Au-Mg compound Au3Mg (I4/mmm); EAM (force field); volume: 17.6 Å³/atom; vs measured: Au3Mg (Cmcm): volume 16.92 Å³/atom (diffraction)
CaLaY2Te4 (calcium lanthanum yttrium telluride) (P2/m), +1.6% uniaxial strain along [001]; PBEsol; volume: 29.9 Å³/atom
Cu2Co2TeO6 (C2/m); r2SCAN; energy of formation: -0.81 eV/atom
Pd-Sn compound Pd7Sn (Fm-3m); optB88-vdW+SOC; density of states within about 0.2 eV of the Fermi level: 1.177 states/eV per atom
SrLi2O2 (strontium lithium oxide) (I4_1/amd); r2SCAN; volume: 13.7 Å³/atom
RbKCdO2 (rubidium potassium cadmium oxide) (I4mm), +3% biaxial strain in the (001) plane, other dimensions held; LDA; mean electron mass: 0.59 m_e
CsKRhF6 (cesium potassium rhodium fluoride) (P3m1); PBEsol; volume: 17.3 Å³/atom
Sc3CoIn2 (P4/mmm); PBEsol+SOC; net moment: 0.02 μB/atom
FeC4O4 (Ibam), +2% uniaxial strain along [100]; vdW-DF-cx; calculated smallest direct gap: 2.156 eV
La-Ir-Cu-Ga compound La2Ir3CuGa4 (P-4m2); r²SCAN+D3(BJ)+SOC; density of states within about 0.2 eV of the Fermi level: 0.674 states/eV per atom
EuFCl (P4/nmm), +2% uniaxial strain along [001]; HSE06; calculated band gap: 2.61 eV
SrMg4Ge3 (strontium magnesium germanide) (P4/mmm); r2SCAN; density of states within about 0.2 eV of the Fermi level: 0.114 states/eV per atom; shear modulus (Hill average): 42.85 GPa; Young's modulus (Hill average): 101.4 GPa; elastic constant C11: 117.6 GPa; elastic constant C12: 15.48 GPa; elastic constant C13: 26.10 GPa